First-principles data

Experiment gives Ni0.5Pt0.5 (alloy, Fm-3m) an ordered moment of 0.28 μB (for Ni, magnetic diffuse neutron scattering).
Q: What does GGA-PBEsol give for CuAu-type PtNi?
A: The density of states within about 0.2 eV of the Fermi level is 1.531 states/eV per atom, the mean Fermi velocity is 3.215 10⁵ m/s, the spin polarisation near the Fermi level is -40.94 %, the largest spin moment on one atom is 0.645 μB, the Drude plasma energy (mean over directions) is 7.035 eV and the Drude plasma energy (in the basal plane) is 7.149 eV.

Task: estimate the r2SCAN meta-GGA result for TiSiP2I2 in Pm.
Answer: density of states within about 0.2 eV of the Fermi level 0.239 states/eV per atom